Computed values

At the PBE+D3(BJ) level, titanium disulfide (No. 164) shows a V/N of 18.0 Å³ per atom. In the lab, it shows a volume of 19.14 Å³/atom (diffraction). According to SevenNet-l3i5+D3(BJ) (machine-learned potential), Sn3GeO8 (Immm) (+1% biaxial strain in the (100) plane) has an elastic strain energy of 2.037 meV atom⁻¹ and an average in-plane stress (σxx + σyy)/2 (tensile > 0) of 2.735 GPa. According to GGA-PBEsol, Fe9PtPd2 (No. 123) has an a-axis lattice constant of 3.684 angstrom, a cell parameter along the c axis of 11.05 angstrom, a theoretical density of 10.07 g/cm^3, a mean nearest-neighbour (NN) spacing of 2.601 angstrom, a minimum first-shell coordination distance d_min of Fe of 2.598 angstrom and a longest Fe–neighbour distance in the first coordination sphere of 2.610 angstrom. At the GFN1-xTB (tight binding) level, CSi3 (No. 156) (-1.2% biaxial strain in the (0001) plane) shows a V/N of 16.0 Å³ per atom.